Formula & Symmetry & Case & Functional & Result & measured \\
\hline
tetragonal TiCrN & P4/nmm, tetragonal & - & DFT-r2SCAN & lattice constant a 2.949 Å; lattice constant c 7.092 Å; density 6.131 g/cm³; mean distance to the nearest neighbour 2.011 Å; mean distance from N to its 6 nearest neighbours 2.076 Å & - \\
Ba2LaTaO6 & C2/m & at 10 GPa & DFT-HSE06 & lattice constant a 10.27 Å; lattice constant b 5.929 Å; lattice constant c 6.057 Å; density 7.614 g/cm³; mean distance to the nearest neighbour 2.133 Å; shortest distance from La to its first shell of neighbours 2.330 Å & - \\
PbSe2 & I4/mcm & - & DFT-r2SCAN & lattice constant a 6.477 Å; lattice constant c 7.805 Å; density 7.408 g/cm³; mean distance to the nearest neighbour 2.653 Å; shortest distance from Pb to its first shell of neighbours 3.204 Å; longest distance from Pb to its first shell of neighbours 3.204 Å & a = 6.427, c = 7.703 Å (powder X-ray diffraction) \\
orthorhombic BaCaZnBi2 & Cmc21, orthorhombic & - & DFT-r2SCAN & lattice constant a 4.771 Å; lattice constant b 18.60 Å; lattice constant c 7.519 Å; density 6.577 g/cm³; mean distance to the nearest neighbour 3.064 Å & - \\